With r²SCAN, we obtain for Bi2IO4Yb [P4/mmm] a largest atomic moment of 0.90 μB, a magnetisation of 0.00 T and a lead of parallel spins over the best other order of -3 meV per magnetic atom. In experiments on it, the saturation moment per atom is 0.225 μB (tetragonal P4/mmm, powder, in a saturating field, 0.4 K, isothermal magnetization up to 70 kOe).
With PBE, we obtain for MoNi6Rh2 [P-31m] a formation energy of 0.02 eV/atom.
Calculations on GeNiU [Imm2] with r²SCAN yield a density of 11.16 g/cm³, a cohesive energy of 5.18 eV/atom and a states at Fermi level of 0.476 per eV per atom.
Calculations on MnO(OH)2 [P-1] with r²SCAN+U yield a computed least direct gap of 2.61 eV.
Calculations on CsLuS2 [P6_3/mmc] with r²SCAN, of the electrons alone, at long wavelengths yield a refractive index of 2.171 and a birefringence of 0.118.
Calculations on lithium metavanadate [C2/m] (spin polarization neglected) with r²SCAN+U yield a formation energy of -2.39 eV/atom.
With r²SCAN+U, we obtain for iron antimonate [Pnc2] a formation energy of -1.68 eV/atom.
Calculations on RbCr2H5S [Amm2] with r²SCAN yield a density of 2.44 g/cm³ and a cohesive energy of 2.74 eV/atom.
Calculations on AlGaLi2Te4 [I-4] with r²SCAN+rVV10 yield a net magnetic moment of 0.00 μB/atom.
Calculations on selenium dioxide [Ama2] (spin polarization neglected) with r²SCAN+rVV10 yield a formation energy of -0.72 eV/atom. Measurements on SeO2 (P42/mbc) find a formation enthalpy of -230 kJ/mol (298 K).
With r²SCAN, we obtain for Ca2Cl3CuKO2 [Amm2] a volume of 19.3 Å³/atom.
With r²SCAN, we obtain for Li2AgF4 [I4/mmm] a density of 4.01 g/cm³, an energy above competing phases of 109 meV/atom and a cohesive energy of 3.64 eV/atom.